{"formula": "NaCaCoH6", "sg": "F-43m", "xc": "HSE06", "calculated largest Eg near the Fermi energy [eV]": 4.489, "calculated energy of the lowest unoccupied state relative to the highest occupied state [eV]": 4.489}
{"formula": "Sn2SiSe3S", "sg": "Cm, monoclinic", "xc": "r2SCAN", "remark": "doubtful: the cell and its end members may not have kept one structure", "energy relative to the composition-weighted average of Sn2SiSe4 and Sn2SiS4 in their Cm forms [meV per atom]": -0.547}
{"formula": "Au3V(100) surface", "sg": "P4/nmm, tetragonal", "case": "film thickness 4.7 Å", "xc": "LDA", "remark": "doubtful: it includes the strain energy of another functional's geometry", "specific surface energy [J/m^2]": 1.86}
{"formula": "Sn2PdAg7Au2", "sg": "Cm, monoclinic", "xc": "MACE-MPA-0 (machine-learned potential)", "average volume per atom [Å3/atom]": 18.7}
{"formula": "cadmium cyanamide(11-20) surface", "sg": "R-3m, rhombohedral", "case": "film thickness 12.3 Å", "xc": "sX-LDA", "conduction band minimum below the vacuum level [eV]": 2.78}
{"formula": "RuHf2Si2", "sg": "C2/m, monoclinic", "xc": "PBEsol", "lowest Γ-point phonon frequency excluding acoustic modes (imaginary reported as negative) [cm-1]": 99.29}
{"formula": "ScRh2NiB", "sg": "P4/mmm", "case": "Co substituting for Rh, 1 in 12", "xc": "PBEsol", "substitutional energy [eV]": 0.77}
{"formula": "K2CdO2", "sg": "Pbcn", "xc": "LDA", "average volume per atom [Å3/atom]": 17.8, "lab value": "volume = 19.20 Å³/atom (diffraction)"}